First-principles data

Compound & Symmetry & System & Theory & Remark & Result & experimental value \\
\hline
Al4NiCo3 & Im-3m, No. 229 & - & PET-OMat-S (machine-learned potential) & - & mean atomic volume 11.7 Å^3/atom & - \\
zinc blende BP & - & Hg substituting for B, 1 of 27 replaced & mBJ & doubtful & total spin magnetic moment of the cell 0.407 Bohr magnetons; maximum spin magnetic moment on a single atom 0.055 Bohr magnetons & - \\
Pb4S2SeTe & R3m & (11-20) surface, 11.0 Å film & r²SCAN0 & - & electron affinity χ 3.41 eV & - \\
w-AlN & - & (10-10) face, 10.9 Å slab & DFT (PBE) & - & mean nearest-neighbor separation 1.850 angstrom; distance between the top and bottom atomic planes of the slab 8.945 angstrom; shortest interatomic distance 1.775 angstrom & - \\
PtVS4 & P-3m1, No. 164 & - & rSCAN & - & average DOS within approximately ±0.4 eV of the Fermi level 0.395 states/eV per atom; spin polarisation near the Fermi level 78.42 %; maximum spin magnetic moment on a single atom 1.296 Bohr magnetons & - \\
CrOBr & - & freestanding sheet & DFT (PBEsol) & - & electron affinity χ 4.64 eV & - \\
SnSSe & C2/m, No. 12 & freestanding sheet, layer number N = 1 & PET-OMAD-S+D3(BJ) (machine-learned potential) & - & cleavage energy 0.52 J/m^2 & - \\
R8 Ge & - & - & DFT (PBEsol) & - & average DOS within approximately ±0.4 eV of the Fermi level 0.149 states/eV per atom & - \\
Sn2AlAu & P-3m1, No. 164 & (11-20) face, 4.5 Å slab & DFT (PBE) & - & electron work function 4.17 eV & - \\
α-quartz SiO2 & P3_121, No. 152 & neutral interstitial Li, 27-atom supercell & DFT (PBEsol) & - & largest host-atom relaxation distance 0.179 angstrom & - \\
B3Al2As5 & C2, No. 5 & (100) face, 8.2 Å slab & HSE06@PBE & - & theoretical E_g^dir 1.255 eV & - \\
PtPdSi & I-4m2 & (100) surface, 12.1 Å film & DFT (r2SCAN) & doubtful & average DOS within approximately ±0.2 eV of the Fermi level 0.294 states/eV per atom & - \\
PtZrS2Te2 & Pm, No. 6 & - & r²SCAN+rVV10 & - & average DOS within approximately ±0.4 eV of the Fermi level 0.191 states/eV per atom & - \\
γ′-Co3Ti & - & - & DFT (PBEsol) & - & a-axis lattice constant 3.546 angstrom; mass density 8.368 g/cc; mean nearest-neighbor separation 2.507 angstrom; shortest interatomic distance 2.507 angstrom & a = 3.614 Å (cubic) \\
wurtzite BN & - & (10-10) face, 11.0 Å slab & HSEsol & - & VBM depth below vacuum 7.30 eV & - \\
Al4P2AsSb & Cm & (010) surface, 10.1 Å film & DFT (PBE) & - & electron affinity χ 4.52 eV & - \\
InGaNSb & P3m1 & - & MACE-MPA-0 (machine-learned potential) & - & single-crystal elastic constant C44 20.14 GPa & - \\
LiSi2N3 & Cmc2_1, No. 36 & neutral interstitial H, 36-atom supercell & DFT (PBEsol) & - & theoretical maximum bandgap in the neighbourhood of the Fermi energy 3.277 eV; theoretical HOMO-LUMO gap 0.710 eV & undoped LiSi2N3 (Cmc21): band gap 6.4 eV (powder) \\
SnP & I4mm, No. 107 & (100) face, 11.6 Å slab & PW91 & doubtful: it includes the strain energy of another functional's geometry & surface energy γ 0.57 J/m^2 & - \\
Ge2TiSiN4O2 & P1 & - & SevenNet-0 (machine-learned potential) & - & G_H 49.17 GPa; VRH Young's modulus 124.5 GPa; highest zone-center phonon frequency of the computed cell 920.8 cm⁻¹; enthalpy of mixing ΔH_mix from the P21 end members GeSiN2O and GeTiN2O 20.21 meV per atom & - \\
rhombohedral Al4C3 & R-3m & B substituting for C (4-fold site), under -1.5% of biaxial strain in the (0001) plane, 1 in 12 & DFT (PBEsol) & - & theoretical maximum bandgap in the neighbourhood of the Fermi energy 0.582 eV; theoretical HOMO-LUMO gap 0.000 eV & undoped Al4C3 (R-3m): band gap 2.0 eV (approximate value) \\
Ge5SiN8 & F-43m & neutral Ge vacancy (4-fold site), 28-atom cell, from the pure elements & MACE-MPA-0 (machine-learned potential) & - & formation enthalpy 6.04 eV & - \\
GaCr2C MAX phase & - & (11-20) face, 7.1 Å slab & DFT (PBEsol) & doubtful & electron work function 4.29 eV & - \\
1T-HfS2 & P-3m1, No. 164 & freestanding sheet, 5-layer & DFT-LDA & - & VBM depth below vacuum 6.40 eV & - \\